Task: estimate the HSEsol result for C4H2N2O4 (space group P2_1/c) (at 6 GPa).
Answer: calculated band gap 3.48 eV

In experiments on C6H6O4 (P21), a = 5.753, b = 7.029, c = 7.815 Å (single crystal, 173 K, single-crystal X-ray diffraction, on the paper's own axes).
Q: What does r2SCAN+D3(BJ) give for C6H6O4 (space group P2_1) (at 2 GPa)?
A: The lattice constant a is 5.303 Å, the lattice constant b is 6.950 Å, the lattice constant c is 7.160 Å, the density is 1.795 g/cm³, the mean distance to the nearest neighbour is 1.162 Å and the shortest distance from H to its first shell of neighbours is 1.075 Å.

Task: estimate the DFT (r2SCAN) result for MnFeCo3Ni2Pd (space group C2/c).
Answer: volume 11.9 Å³/atom

Task: estimate the RPA@r2SCAN result for NbIr2Al5 (space group I4/mmm).
Answer: energy of formation -0.68 eV/atom

Task: estimate the r2SCAN+rVV10 result for Cu2MoSe4 (space group I-42m) ([100], [001] shear strain component = +3.6%).
Answer: median energy of the optical transitions 3.422 eV, energy relative to the unstrained cell 1.178 meV/atom and shear stress 0.452 GPa

Task: estimate the DFT (PBEsol) result for Ir8Li3ZnGe4 (space group I4/mmm) (lattice parameters set to Co8Li3ZnGe4 values).
Answer: density of states within about 0.4 eV of the Fermi level 0.177 states/eV per atom, shear modulus (Hill average) 180.6 GPa, Young's modulus (Hill average) 477.7 GPa, elastic constant C11 688.7 GPa, elastic constant C12 338.9 GPa and elastic constant C13 306.9 GPa

Q: What does hybrid DFT (HSE06) give for Sr2CaCl6 (space group C2/m)?
A: The calculated band gap is 5.97 eV.

Task: estimate the MS-PBEl result for In5PSb4 (space group Cmmm) (remark: doubtful: it includes the strain energy of another functional's geometry).
Answer: energy of formation 0.14 eV/atom